DFT results

cubic ZrFe4Hf (F-43m), with the lattice vectors of HfFe4Pd
functional: PET-OMat-S (machine-learned potential)
bulk modulus: 105 GPa

tetragonal SnNiAg2 (P4/nmm)
functional: BEEF-vdW
bulk modulus: 81 GPa

tetragonal Ni2CoAlC (P4/mmm)
functional: PET-OMat-S (machine-learned potential)
bulk modulus: 211 GPa

monoclinic C14H8Se2 (P2_1/c)
functional: HSE06+D3(BJ)
bulk modulus: 10 GPa

orthorhombic TiGe3 (Cmcm)
functional: GGA-PBEsol
bulk modulus: 107 GPa

rock-salt SrO (Fm-3m)
functional: GGA-PBEsol
bulk modulus: 94 GPa
observed: bulk modulus 84.4 GPa (240 K, from single-crystal elastic constants)

hexagonal MnSe (P6_3/mmc)
functional: r²SCAN
remark: not the ground state; doubtful: it relaxed to a cell whose proportions differ from the given one's by over 8%
bulk modulus: 73 GPa

monoclinic Mn2Hf7 (C2/m)
functional: PET-OMat-S (machine-learned potential)
bulk modulus: 117 GPa

RbMgAs (P4/nmm)
functional: HSE
bulk modulus: 25 GPa

Mg2HgZn2Te5 (I-4m2)
functional: GGA-PBEsol
bulk modulus: 43 GPa

LiGaS2 (I-42d)
functional: DFT-LDA
bulk modulus: 50 GPa

rhombohedral CdHg4Se2Te3 (R3m)
functional: MACE-MPA-0 (machine-learned potential)
bulk modulus: 37 GPa

Hf3Pt (Pm-3n), on the lattice of Ti3Pt
functional: SevenNet-l3i5 (machine-learned potential)
bulk modulus: 403 GPa

TiTa4Cr5 (P4/mmm)
functional: PET-OMat-S (machine-learned potential)
bulk modulus: 185 GPa

cubic AlCr4Mo (F-43m)
functional: PET-OMat-S (machine-learned potential)
bulk modulus: 224 GPa

MgPb3S3Se (R3m)
functional: GGA-PBEsol
bulk modulus: 62 GPa

triclinic Co3P2O8 (P-1)
functional: MACE-MPA-0 (machine-learned potential)
bulk modulus: 70 GPa
observed: Co3P2O8 (farringtonite-type monoclinic, P21/c): bulk modulus 75 GPa (300 K, high-pressure powder XRD)

trigonal HgSbAs (P3m1)
functional: DFT-LDA
bulk modulus: 77 GPa

TaTi3P2 (I4mm)
functional: r²SCAN
bulk modulus: 181 GPa

orthorhombic Sn2N2BrI (Pmm2)
functional: rev-vdW-DF2
bulk modulus: 37 GPa

La3S4 (R-3m)
functional: rVV10
bulk modulus: 38 GPa
observed: La3S4 (I-43d): bulk modulus 74 GPa

rhombohedral Rh5AgNi (R3m)
functional: PET-OMat-S (machine-learned potential)
bulk modulus: 201 GPa

B2 CoTi (Pm-3m)
functional: PET-OMat-S (machine-learned potential)
bulk modulus: 146 GPa
observed: bulk modulus 154 GPa

tetragonal Y4SiSe3 (I4/mmm)
functional: PET-OMat-S (machine-learned potential)
bulk modulus: 72 GPa

RbLiCrO4 (P63)
functional: HSE
bulk modulus: 29 GPa

tetragonal Pt8Rh (I4/mmm)
functional: MACE-MPA-0 (machine-learned potential)
bulk modulus: 248 GPa

Ag3In2 (P-3m1)
functional: GGA-PBEsol
bulk modulus: 81 GPa

Mn5Pt4Au (P4/mmm)
functional: GGA-PBEsol
remark: not the ground state
bulk modulus: 172 GPa

hexagonal Ti3S (P6_322)
functional: GGA-PBEsol
bulk modulus: 129 GPa

monoclinic FePdCo4 (Cm)
functional: MACE-MPA-0 (machine-learned potential)
bulk modulus: 172 GPa

tetragonal OsLiCsO4 (I-4)
functional: GGA-PBEsol
bulk modulus: 17 GPa

rhombohedral AlGaInScSe6 (R3)
functional: GGA-PBEsol
bulk modulus: 40 GPa